Simulation summary

[WC] hexagonal Nb3S4 (space group P63/m) (remark: doubtful): DOS within ~0.4 eV of E_F = 0.386 states/eV per atom
[PBEsol] Co5Pd (space group Amm2): longest Co–neighbour distance in the first coordination sphere = 2.597 Å
[PBEsol] tetragonal cobalt fluoride (space group P42/mnm), +1.6% (001) biaxial strain, out-of-plane dimension fixed: max. atomic spin moment m_s = 2.547 Bohr magnetons, average in-plane normal stress (+ tensile, − compressive) = 3.506 GPa [experimental value: unstrained CoF2 (rutile, P42/mnm): ordered moment = 2.57 μB (powder, for Co, neutron diffraction)]
[PBEsol] M'-yttrium tantalate, -2.4% (001) biaxial strain: a-axis lattice constant = 4.982 Å, lattice constant b = 5.292 Å, lattice parameter c = 5.370 Å, ρ = 7.877 g/cc, average nearest-neighbor distance = 1.966 Å, shortest Y–neighbor distance in the first coordination shell = 2.272 Å [experimental value: YTaO4 (M' monoclinic, P2/c): a = 5.295, b = 5.46, c = 5.108 Å (300 K, P2/a setting, powder XRD, on the paper's own axes), density = 7.55 g/cm³ (lightly doped phosphor)]
[PBEsol] trigonal Al2Ni (space group P-3m1): lowest zone-center optical phonon frequency (negative if imaginary) = 171.1 cm-1
[WC] rhombohedral zinc silicon nitride (space group R3m): reciprocal of the direction-averaged inverse hole effective mass = 0.573 m_0
[PBE] SnGeSi4N8 (space group Pm), +1.6% biaxial strain in the (001) plane: electron band mass = 0.39 m_0
[PBE] MnNiAl4 (space group I4/mmm): ρ = 3.971 g/cc, average nearest-neighbor distance = 2.473 Å, a-axis lattice constant = 5.876 Å, lattice parameter c = 5.366 Å, avg. NN distance at the Ni site (10 neighbors) = 2.515 Å